hexagonal AlILiP (P63mc, #186) was studied in GGA-PBEsol, where its volume equals 25.8 Å³ per atom.

Within GGA-PBE, Al2GaP2As (Imm2) (remark: doubtful) is found to have a mean electron mass of 0.34 electron masses.

Within HSE06@PBE, a freestanding sheet of gallium(II) sulfide (two layers, turned 180°, S over Ga) is found to have a calculated smallest direct gap of 3.043 eV.

AgAuCu2Sn2 (I4mm) (1 + 1 superlattice) was studied in r²SCAN, where its density of states within about 0.4 eV of the Fermi level equals 0.320 states/eV per atom.

Within r²SCAN, tetragonal FeNiPdPt (P4/mmm, #123) (1 + 1 superlattice) is found to have a density of states within about 0.4 eV of the Fermi level of 0.592 states/eV per atom, a spin polarisation near the Fermi level of -47.28 % and a largest spin moment on one atom of 3.540 μB.

Within PET-OMat-S (machine-learned potential), rhombohedral CoO3Ru (R3c, #161) (remark: not the ground state) is found to have an elastic constant C44 of 59.02 GPa and a highest zone-centre vibration of the computed cell of 556.0 cm⁻¹.

Within revTPSS, a freestanding sheet of boron phosphide (two layers, turned 180°, B over a hollow) is found to have an ionization potential of 4.78 eV.

Within MACE-MPA-0 (machine-learned potential), tetragonal PdTi2Zn (P4/mmm, #123) is found to have a volume of 15.7 Å³ per atom.

Within LDA, rhombohedral ordered AlAs0.5P0.5 (R3m, #160) (1 + 1 superlattice) is found to have a hole mass (harmonic mean over directions) of 0.278 m_e, a shear modulus (Hill average) of 43.73 GPa, a Young's modulus (Hill average) of 110.9 GPa, a Poisson's ratio (Hill average) of 0.268, a Vickers hardness (empirical estimate) of 6.604 GPa and a longitudinal speed of sound in a polycrystal of 6.672 km/s.

rhombohedral ordered Sn0.5Si0.5 (R-3m, #166) was studied in SCAN, where its density of states within about 0.4 eV of the Fermi level equals 0.192 states/eV per atom.

YGaSc4N6 (P2/m) (1 + 1 superlattice) was studied in MACE-MPA-0 (machine-learned potential), where its energy of formation equals -1.54 eV per atom.

A freestanding sheet of Cl2InY (two layers, turned 180°, Cl over Y) was studied in rSCAN, where its calculated band gap equals 0.00 eV.

Within HSE, a freestanding sheet of BiSbSeTe2 is found to have a calculated smallest direct gap of 1.453 eV.

monoclinic Si4TaTiZr2 (Pm, #6) (1 + 1 superlattice) was studied in GGA-PBEsol, where its mean distance from Ti to its 7 nearest neighbours equals 2.640 Å and its mean distance from Ta to its 7 nearest neighbours equals 2.653 Å.

tetragonal AgNaO (P4/mmm, #123) (2 + 2 superlattice) was studied in MACE-MPA-0 (machine-learned potential), where its volume equals 15.3 Å³ per atom. Experiment gives AgNaO (I-4m2) a volume of 17.37 Å³/atom (diffraction).

rhombohedral ordered LiTa0.5Nb0.5O3 (R3, #146) (1 + 1 superlattice) was studied in HSE, where its calculated band gap equals 5.01 eV.

Within GGA-PBEsol, tetragonal AgAu (P4/mmm, #123) (1 + 1 superlattice) is found to have a density of states within about 0.4 eV of the Fermi level of 0.244 states/eV per atom, a Drude plasma energy (mean over directions) of 8.362 eV, a Drude plasma energy (in the basal plane) of 8.371 eV, a Drude plasma energy (along c) of 8.343 eV, a resistivity times mean free path, ρλ (mean over directions) of 9.359 10⁻¹⁶ Ω m² and a resistivity times mean free path, ρλ (in the basal plane) of 9.111 10⁻¹⁶ Ω m². In experiments on Au0.5Ag0.5 (alloy, Fm-3m), the plasma energy is 9.02 eV (film, Drude term of a Drude plus two-critical-point model).

hexagonal CoMnSi (P63/mmc, #194) was studied in PET-OMat-S (machine-learned potential), where its energy of formation equals -0.43 eV per atom.

Within HSE, a freestanding sheet of ordered AlSe0.5S0.5 (two layers, turned 180°, Se over S) (remark: doubtful) is found to have an ionization potential of 6.47 eV.

Within MACE-MPA-0 (machine-learned potential), CoNiCu2 (P2/c) (2 + 2 superlattice) is found to have a volume of 11.4 Å³ per atom.

rhombohedral BiLiO6Ti2 (R3, #146) was studied in GGA-PBEsol, where its energy of formation equals -2.51 eV per atom.

trigonal CCrHfN (P3m1, #156) was studied in MACE-MPA-0 (machine-learned potential) (remark: not the ground state), where its bulk modulus equals 140 GPa.

trigonal ordered ZnTe0.5Se0.5 (P3m1, #156) was studied in LDA, where its energy of formation equals -0.50 eV per atom.

A freestanding sheet of BiSSbTe2 (two layers, parallel, Te over Te) was studied in optB88-vdW (remark: doubtful), where its ionization potential equals 5.16 eV.

Within GGA-PBEsol, TiNbRu2 (P4/mmm) is found to have a lattice constant a of 3.056 Å, a lattice constant c of 6.310 Å, a density of 9.661 g/cm³, a mean distance to the nearest neighbour of 2.651 Å and a mean distance from Nb to its 14 nearest neighbours of 2.883 Å.

Ti2TaNbSi2Ge2 (Pmm2) (2 + 2 superlattice) was studied in PET-OMat-S (machine-learned potential), where its volume equals 16.1 Å³ per atom.

Within GGA-PBEsol, tetragonal Al2As6GaIn3 (P-4m2, #115) is found to have a hole mass (harmonic mean over directions) of 0.070 m_e.

A freestanding sheet of tungsten disulfide (two layers, turned 180°, S over a hollow) was studied in PBE+D3(BJ), where its lattice constant a equals 3.158 Å, its mean distance to the nearest neighbour equals 2.409 Å, its height between the outermost atoms equals 9.298 Å and its spacing of the two layers' centres equals 6.146 Å.

A freestanding sheet of indium monosulfide (two layers, turned 180°, S over S) was studied in PBEsol+D3(BJ), where its calculated smallest direct gap equals 1.494 eV.

Within r2SCAN+D3(BJ), a freestanding sheet of indium monoselenide is found to have an electron affinity of 4.24 eV.

monoclinic ordered In0.25Ga0.75As0.5Sb0.25P0.25 (Pm, #6) (1 + 1 superlattice) was studied in GGA-PBEsol, where its energy of formation equals -0.19 eV per atom.

Within r²SCAN, orthorhombic ordered Ba0.5Ca0.5NbO3 (Amm2, #38) (remark: doubtful) is found to have a density of states within about 0.4 eV of the Fermi level of 0.251 states/eV per atom.